Cs4SiTe4 (P-43n): theory against experiment

Volume. Calculations give 48.86 Å³/atom with SCAN, 47.5 Å³/atom with r2SCAN+rVV10 and 49.32 Å³/atom with r2SCAN. Measurements give 47.64 Å³/atom (293 K, diffraction).